Computed values

| Formula | Space group | System | Method | Remark | Result | experiment |
|---|---|---|---|---|---|---|
| GaAlAsSb | P3m1 | - | HSE06 | - | computed minimum vertical band gap 1.090 eV | - |
| TiHfSi4 | Amm2 | - | vdW-DF-C09 | doubtful: it includes the strain energy of another functional's geometry | ΔHf -0.6 eV atom⁻¹ | - |
| AlGaAs2 | P3m1 | +2.4% biaxial strain in the (0001) plane | HSE06 | - | computed widest gap in the density of states around EF 1.317 eV; computed ε(lowest unoccupied) − ε(highest occupied) 1.317 eV | - |
| TaSiC2 | R3m | - | PET-MAD-S 1.6 (machine-learned potential) | - | frequency of the lowest Γ-point optical mode (negative values denote imaginary frequencies) 179.7 cm⁻¹ | - |
| FeScGe | P31m | - | PBE | - | density of states within about 0.4 eV of the Fermi energy 0.945 states/eV per atom; spin polarisation near the Fermi level -43.92 %; highest spin magnetic moment among all atomic sites 1.973 Bohr magnetons | FeScGe (P-62m): ordered moment = 0.53 μB (for Fe, at 4 K, by neutron diffraction, on a single crystal) |
| PtIrGe2 | Pmn2_1 | - | MACE-MPA-0 (machine-learned potential) | - | frequency of the lowest Γ-point optical mode (negative values denote imaginary frequencies) 53.88 cm⁻¹ | - |
| hafnium dioxide (HfO2) | Pca2_1 | (010) surface plane, film thickness 5.0 Å | CHGNet 0.3.0+D3(BJ) (machine-learned potential) | - | surface formation energy 1.7 J/m² | - |
| TiHf2CN2 | P-3m1 | Sn(Ti) defect, 1 of 4 replaced | revTPSS | - | density of states within about 0.4 eV of the Fermi energy 0.350 states/eV per atom | - |
| GaAl2Sb2As | Imm2 | - | PET-MAD-S 1.6 (machine-learned potential) | - | mean atomic volume 27 Å^3/atom | - |
| Bi3Te2Se | P3m1 | Se(Bi)⁰ defect (site 6 of 6), 36-atom cell, chemical potentials of the pure elements | PBE+D3(BJ) | doubtful | E_f -0.1 eV | - |
| CuSb2GaTe5 | P3m1 | Bi substituting for Te (site 5 of 5), 1 in 20 | PBE+D3(BJ) | - | density of states within about 0.4 eV of the Fermi energy 0.380 states/eV per atom | - |
| nickel thiophosphate (NiPS3) | C2/m | 2D form, 1L | PBE+D3(BJ) | not the ground state | energy of cleavage 0.4 J/m² | - |
| copper germanium selenide (Cu2GeSe3) | Cc | V(Cu)⁰ defect (site 1 of 2), 36-atom cell, chemical potentials of the pure elements | r2SCAN+D3(BJ) | doubtful: it includes the strain energy of another functional's geometry | E_f 0.4 eV | - |
| Mo2WS3Se3 | Cm | 2D form, 1L | PBE+D3(BJ) | doubtful | E_vac − E_CBM 3.5 eV | - |
| BiSbSeTe2 | Cm | - | LAK | - | effective mass of electrons 0.15 m_e | - |
| B20 nickel monosilicide | - | - | PBEsol | - | mean atomic volume 11 Å^3/atom | NiSi (Pnma): volume = 12.15 Å³/atom (diffraction) |
| Na6AsPS8 | P-4 | - | PBEsol | doubtful: the cell is unstable against strain in DFT | Hill shear modulus 7.73 GPa; Hill-averaged Young's modulus 21.07 GPa; VRH Poisson's ratio 0.363 | - |
| Ta2W2Se5Te3 | P3m1 | neutral H interstitial, 36-atom cell, from the pure elements | PBE+D3(BJ) | - | E_f -1.0 eV | - |
| CdSrF4 | P4/mmm | - | PBEsol | - | average high-frequency dielectric constant 2.552; n∞ (orientational average) 1.598; extraordinary minus ordinary refractive index -0.006 | - |
| PrH3O3 | P63/m | (0001) surface, 3.7 Å film | r²SCAN | - | E_vac − EF 2.8 eV | - |
| CuAgBr2 | R3m | - | PET-OMat-S (machine-learned potential) | without LO-TO splitting | highest Γ-point phonon frequency 159 cm⁻¹ | - |
| alpha-MoB2 | P6/mmm | (11-20) surface, 4.5 Å film | PBEsol | - | E_vac − EF 5.3 eV | - |
| Mo2WSe6 | Cm | - | PBE+D3(BJ) | - | computed bandgap energy 0.8 eV | - |
| Ge3Si3N8 | Cc | - | PBEsol | - | computed widest gap in the density of states around EF 3.038 eV; computed ε(lowest unoccupied) − ε(highest occupied) 3.038 eV | - |
| Sn2SSe3 | P2_1/m | - | PBE0@PBE | - | computed minimum vertical band gap 2.144 eV | - |
| MgYAg | P31m | - | PBEsol | - | density of states within about 0.4 eV of the Fermi energy 0.852 states/eV per atom | - |
| SiCO4 (110) | C222_1 | film thickness 13.5 Å | RPBE | - | ionization energy 8.1 eV | - |
| InAlPSb | R3m | (11-20) surface, 4.2 Å film | PET-OMAD-S (machine-learned potential) | - | surface formation energy 0.4 J/m² | - |
| Ni2RbCsCl6 | P-6m2 | - | r2SCAN+rVV10 | - | Hill shear modulus 11.36 GPa; Hill-averaged Young's modulus 29.38 GPa; ω_max(Γ) of the simulation cell 291.6 cm⁻¹; highest spin magnetic moment among all atomic sites 1.595 Bohr magnetons; enthalpy of mixing ΔH_mix from the P63/mmc end members RbNiCl3 and CsNiCl3 2.667 meV/atom; VRH Poisson's ratio 0.293 | - |
| WGeSi | Cmcm | - | r²SCAN | - | density of states within about 0.2 eV of the Fermi energy 0.124 states/eV per atom | - |
| W2AlCuO8 | C2/c | - | PBE | - | effective mass of electrons 1.64 m_e | - |
| Ru2NbTi | P4/mmm | - | PBE | - | mean atomic volume 15 Å^3/atom | - |